Computed values

## BaCaIrH5 [P4/nmm]
HSE06 results
theoretical min. direct gap: 1.00 eV

## Sr2MgBi2 [Cmc2_1]
HSE06 results
theoretical min. direct gap: 1.01 eV

## hexagonal strontium monoaluminate [P6_322]
HSE06 results
theoretical min. direct gap: 5.37 eV
experiment: SrAl2O4 (P21): optical gap 6.5 eV (onset of fundamental absorption in VUV spectra)

## LuYTaVO8 [I-4]
HSE06 results
theoretical min. direct gap: 4.49 eV

## Na2CuAlAs2 [Ibam]
HSE06 results
theoretical min. direct gap: 1.45 eV

## Li2CeP2 [P-3m1]
HSE06 results
theoretical min. direct gap: 1.79 eV

## alpha-nickel(II) molybdate
r²SCAN+U results
theoretical min. direct gap: 3.32 eV
experiment: smallest direct gap 2.99 eV (single crystal, 295 K, optical absorption)

## MoS2Cl3 [P-1]
PBE results
theoretical min. direct gap: 1.58 eV

## Ra2ZnP2 [Ibam]
HSE06 results
theoretical min. direct gap: 1.45 eV

## ZnTiN2 (zinc titanium nitride) [I4_1/amd]
HSE06 results
theoretical min. direct gap: 1.52 eV

## chalcopyrite MgSiP2 [I-42d]
r²SCANh results
theoretical min. direct gap: 2.08 eV
volumetric mass density: 2.29 g/cm3
formation energy with respect to competing phases: -78 meV/atom
experiment: band gap 2.03 eV (chalcopyrite), density 2.3 g/cm³ (chalcopyrite, 298 K, X-ray)

## Li2CaOs2O7 [I4/mmm]
r2SCAN results
theoretical min. direct gap: 1.09 eV

## ZnGaBS4 [P222]
r²SCANh results
theoretical min. direct gap: 3.14 eV
volumetric mass density: 3.58 g/cm3
formation energy with respect to competing phases: 77 meV/atom

## scheelite-type sodium rhenate(VII)
HSE06 results
theoretical min. direct gap: 5.05 eV

## MnFeS2 [I-42d]
r2SCAN results
theoretical min. direct gap: 0.45 eV

## Na8Se3S [I4/mmm]
HSE06 results
theoretical min. direct gap: 3.11 eV

## Cs2ZrF6 (caesium hexafluorozirconate) [Fm-3m]
r2SCAN results
theoretical min. direct gap: 7.89 eV

## Cl2·2H2O [Cm]
r²SCAN+D4 results
theoretical min. direct gap: 3.08 eV

## K3Ta3O6(BO3)2 [P-62m]
HSE06 results
theoretical min. direct gap: 4.41 eV
experiment: band gap 4.0 eV (tungsten bronze)

## Ba3FeNb2O9 [P-3m1]
r²SCAN+U results
theoretical min. direct gap: 1.64 eV

## K2FeInO4 [I-4]
r²SCAN+rVV10 results
theoretical min. direct gap: 2.02 eV

## monoclinic KClO3 [P21/m]
HSE06 results
theoretical min. direct gap: 7.36 eV
volumetric mass density: 2.24 g/cm3
formation energy with respect to competing phases: 145 meV/atom
experiment: band gap 8.0 eV (reflection and photoemission yield spectra), density 2.32 g/cm³ (monoclinic)

## RbBaAlF6 [F-43m]
HSE06 results
theoretical min. direct gap: 9.91 eV

## RbCuC2 [P4/mmm]
r²SCAN+rVV10 results
theoretical min. direct gap: 1.97 eV

## Li2BaHfSi2O8 [P312]
HSE06 results
theoretical min. direct gap: 4.09 eV
volumetric mass density: 5.28 g/cm3
formation energy with respect to competing phases: 196 meV/atom

## PbTh2O4F2 [Pmmn]
HSE06 results
theoretical min. direct gap: 5.00 eV

## PSF3 (trifluorophosphine sulfide) [P2_1/c]
r²SCAN+D4 results
theoretical min. direct gap: 5.43 eV

## Mg4NiS5 [R-3m]
HSE06 results
theoretical min. direct gap: 3.17 eV

## Rb2NaAs7 [R3]
HSEsol results
theoretical min. direct gap: 2.24 eV
volumetric mass density: 3.56 g/cm3
formation energy with respect to competing phases: 21 meV/atom

## Cs2NaCrF5 [I4/mmm]
r²SCAN+U+rVV10 results
theoretical min. direct gap: 2.17 eV

## BiSeBr (bismuth selenide bromide) [Pnma]
HSE06 results
theoretical min. direct gap: 2.32 eV
experiment: BiSeBr (Pnma): smallest direct gap 1.54 eV (film, room-temperature photoluminescence peak)

## C2N2S2 [C2]
HSE06 results
theoretical min. direct gap: 3.01 eV